DFT results

fergusonite YNbO4 (space group C2/c), Sr substituting for Nb, 1 in 4; DD-RSH-CAM (remark: doubtful); calculated widest gap in the density of states around E_F: 1.832 eV; vs expt.: undoped YNbO4 (monoclinic fergusonite, C2/c): band gap = 4.55 eV (powder, UV-vis diffuse reflectance)